Formula & Space group & Case & Method & Volume per atom [Å3/atom] & experiment \\
\hline
TaVO5 & Pm & at 4.5 GPa & GGA-PBEsol & 12 & TaVO5 (Pnma) at ambient pressure: volume = 16.19 Å³/atom (diffraction) \\
B$_{2}$NP & P3m1, No. 156 & +0.5% uniaxial strain along [1-100] & BLYP & 9 & - \\
CsICl$_{2}$ & R$\bar{3}$m, No. 166 & - & r²SCAN & 36 & volume = 35.27 Å³/atom (diffraction) \\
Mg$_{2}$Cd$_{2}$HgS$_{5}$ & P3m1, No. 156 & - & PET-OMat-S (machine-learned potential) & 25 & - \\
SnSi5 & P3m1 & - & GFN1-xTB (tight binding) & 23 & - \\
LiCuI$_{2}$ & P4/mmm, No. 123 & - & GGA-PBE & 25 & - \\
Cs$_{6}$AuCuO$_{2}$ & P$\bar{6}$m2, No. 187 & +0.5% biaxial strain in the (0001) plane & GGA-PBEsol & 36 & - \\
ZnSnO$_{2}$ & P4/nmm, No. 129 & at 4 GPa & LDA & 15 & - \\
In$_{2}$AlSb$_{3}$ & P3m1, No. 156 & - & GGA-PBE & 35 & - \\
Li$_{2}$BiNbO$_{6}$ & R3, No. 146 & - & GGA-PBE & 11 & - \\
tetragonal Ruddlesden-Popper Sr$_{3}$Hf$_{2}$O$_{7}$ & - & -0.8% biaxial strain in the (001) plane & GGA-PBE & 15 & - \\
ordered Sn$_{0.25}$Si$_{0.25}$Ge$_{0.5}$ & Cm, No. 8 & - & GFN1-xTB (tight binding) & 25 & - \\
Cs2Zn3N2Se & P6/mmm & at 1.5 GPa & PET-OMAD-S+D3(BJ) (machine-learned potential) & 26 & - \\
WMoSSe3 & P3m1 & - & GFN1-xTB (tight binding) & 19 & - \\
zinc blende GaP & F$\bar{4}$3m, No. 216 & - & GGA-PBE & 21 & volume = 20.24 Å³/atom (diffraction) \\
TiZrO4 & P-4m2 & - & MACE-MPA-0 (machine-learned potential) & 11 & - \\
Pd2GeSi & Pmma & - & PET-OMat-S (machine-learned potential) & 15 & - \\
W3MoS2Se6 & Pm & - & LDA & 19 & - \\
InGa3Te2Se2 & P3m1 & -1.6% biaxial strain in the (0001) plane & PBE+D3(BJ) & 28 & - \\
hawleyite (CdS) & - & - & LDA & 24 & volume = 24.81 Å³/atom (diffraction) \\
NaSn$_{2}$ & I4/mmm, No. 139 & - & GGA-PBE & 29 & NaSn2 (C2/m): volume = 28.91 Å³/atom (150 K, diffraction) \\
YInSc$_{2}$O$_{6}$ & R32, No. 155 & - & GGA-PBEsol & 12 & - \\
InAlPAs & R3m, No. 160 & +1% biaxial strain in the (10-10) plane & GGA-PBEsol & 24 & - \\
BiVO$_{4}$ & P$\bar{4}$m2, No. 115 & at 20 GPa & MACE-MPA-0 (machine-learned potential) & 11 & BiVO4 (Pbcn) at ambient pressure: volume = 13.51 Å³/atom (diffraction) \\
Ta$_{2}$Nb$_{3}$TiC$_{6}$ & Pm, No. 6 & -1.2% uniaxial strain along [010] & PET-OMat-S (machine-learned potential) & 11 & - \\
InNbC$_{2}$ & P6$_{3}$mc, No. 186 & -1.2% biaxial strain in the (11-20) plane & GGA-PBEsol & 15 & - \\
HfSiO$_{4}$ & F$\bar{4}$3m, No. 216 & - & MACE-MPA-0+D3(BJ) (machine-learned potential) & 23 & HfSiO4 (I41/amd): volume = 10.73 Å³/atom (diffraction) \\
RuNiGe4 & R-3m & - & r²SCAN & 16 & - \\
CoAsP$_{3}$ & C2/c, No. 15 & - & GGA-PBE & 16 & - \\
beta-Si$_{3}$N$_{4}$ & P6$_{3}$/m, No. 176 & - & MACE-MPA-0+D3(BJ) (machine-learned potential) & 10 & volume = 10.42 Å³/atom (diffraction) \\
CsLiNb$_{2}$O$_{6}$ & R32, No. 155 & - & SevenNet-0 (machine-learned potential) & 14 & - \\
ZrTiVN$_{3}$ & P3m1, No. 156 & -3% biaxial strain in the (11-20) plane & GGA-PBEsol & 9 & - \\